DFT results

Within hybrid DFT (HSE06), In3AlAsSb3 (P3m1) (constrained to the Ga3AlAsSb3 lattice) is found to have a theoretical energy band gap of 0.37 eV. Within DFT (r2SCAN), RbKAuAs (Amm2) is found to have a theoretical minimum direct band gap of 1.201 eV. Cs2PdTe2 (Immm) was studied in SG4 (remark: doubtful), where its static ε_r equals 10.9. Within hybrid DFT (HSE06), Zn3Zr2TiN6 (C2/m) is found to have an E_f of -0.89 eV/atom. Ca3AlGa2Si2NbO14 (C2) (ε_[100] = +0.5%, uniaxial) was studied in hybrid DFT (HSE06), where its theoretical minimum direct band gap equals 5.518 eV. Sn2HfGeP4 (Cm) was studied in DFT-PBEsol, where its effective mass of electrons equals 0.55 m_0. ZnHg4SSeTe3 (Cm) was studied in DFT (r2SCAN), where its average volume per atom equals 30.5 Å3/atom. BaSrLaCa3 (I4/mmm) was studied in mBEEF, where its average DOS within approximately ±0.4 eV of the Fermi level equals 1.488 states/eV per atom. Within DFT-PBEsol, SrCo2B2N (I4/mmm) (pressurized to 5 GPa) is found to have an average DOS within approximately ±0.2 eV of the Fermi level of 0.716 states/eV per atom. Within sX-LDA, CaAgRhH6 (F-43m) is found to have a theoretical minimum direct band gap of 4.576 eV. Within r2SCAN+SOC, InGaAl4N2As4 (Cm) is found to have an average DOS within approximately ±0.4 eV of the Fermi level of 0.062 states/eV per atom. BN (P-6m2) (-3% uniaxial strain along [1-100]) was studied in r2SCAN+rVV10, where its theoretical energy band gap equals 4.86 eV. Experiment gives unstrained BN (P-6m2) an optical gap of 6.04 eV (deep-UV cryogenic micro-photoluminescence of the exciton).